spinel CdCr2S4 (Fd-3m) by PW91 → magnetic moment 0.86 μB/atom; vs lab value: saturation moment per atom 0.793 μB (spinel, single crystal, 4.2 K, vapor transport grown)
MnFePtCo9 (P3m1), +2% biaxial strain in the (0001) plane by LDA (VWN) → magnetic moment 1.68 μB/atom
ScSb2FeO6 (R3m) by PBE → magnetic moment 0.50 μB/atom
RbMnOF3 (Pbam) by PBE+U → magnetic moment 0.50 μB/atom
Zr2CrN (P63/mmc) by RPBE → magnetic moment 0.53 μB/atom
Fe3Sn (Fm-3m) by PBEsol → magnetic moment 1.53 μB/atom; vs lab value: Fe3Sn (P63/mmc): saturation moment per atom 1.7 μB (single crystal, 2 K, SQUID magnetometry)
AgCuMn2As2 (Pm) by PBE → magnetic moment 0.00 μB/atom
Cu2FeSnSe4 (Fmm2) by PBEsol → magnetic moment 0.00 μB/atom
IrCo2 (I4/mcm) by PBE → magnetic moment 1.18 μB/atom
VCr2Sn (Fm-3m) by PBEsol (remark: doubtful) → magnetic moment 0.73 μB/atom
Fe2CoNi (P4mm) by revTPSS → magnetic moment 1.97 μB/atom
LaFeSe3 (Pm-3m) by HSE03 → magnetic moment 0.93 μB/atom
Li2CuW2O8 (P-1) by LDA → magnetic moment 0.00 μB/atom
RuPbGeTaO6 (F-43m) by WC → magnetic moment 0.08 μB/atom
Sr4RuFeO8 (Cmmm) by r²SCAN → magnetic moment 0.00 μB/atom
MnFeAuAl (F-43m), constrained to the MnFeNiAl lattice by SCAN → magnetic moment 1.23 μB/atom
ilmenite TiFeO3, under biaxial strain of +2% in the (0001) plane by PBE → magnetic moment 0.80 μB/atom
bcc Fe (Im-3m) by WC → magnetic moment 2.16 μB/atom; vs lab value: saturation moment per atom 2.2 μB (bcc)
DyBi2O4Cl (P4/mmm) by PBEsol → magnetic moment 0.63 μB/atom
TaVSe5 (I4mm), at a pressure of 2 GPa by r²SCAN (remark: doubtful) → magnetic moment 0.12 μB/atom
Pb2ZrRuO6 (P4/mmm) by PBEsol → magnetic moment 0.18 μB/atom
Cr2Se2Te (R3m) by vdW-DF2 → magnetic moment 1.20 μB/atom
CdMn3Te4 (P-3m1), uniaxially strained by +3% along [11-20] by PBE (remark: not the ground state) → magnetic moment 1.60 μB/atom
CoNi2 (P-3m1), sheared by +4.5% between the [1-100] and [0001] axes by r2SCAN+rVV10 → magnetic moment 1.07 μB/atom
MnCoNi4Al4 (P4mm), under biaxial strain of +2% in the (001) plane by LDA → magnetic moment 0.43 μB/atom
BiFeO3 (Pm-3m) by r²SCAN → magnetic moment 0.75 μB/atom; vs lab value: BiFeO3 (perovskite): saturation moment per atom 0.01 μB (in a saturating field, 5 K, weak ferromagnetism of canted antiferromagnet, epitaxial film, SQUID magnetometry)
EuZnAlP2 (P2/m) by PBEsol → magnetic moment 1.40 μB/atom
Y2CoMnO6 (P21/c) by PBE+U → magnetic moment 0.60 μB/atom
VPtS2Se2 (P-3m1) by PBE+D3(BJ) → magnetic moment 0.19 μB/atom
Ni2Ge (P63/mmc), constrained to the Pd2Ge lattice by LDA → magnetic moment 0.00 μB/atom
Fe6AgNi (P-6m2) by LDA (VWN) → magnetic moment 1.18 μB/atom
L10 NiPt (P4/mmm), spins alternating (100) planes by LDA → magnetic moment 0.00 μB/atom; vs lab value: Ni0.5Pt0.5 (alloy, Fm-3m): saturation moment per atom 0.22 μB (average moment per atom)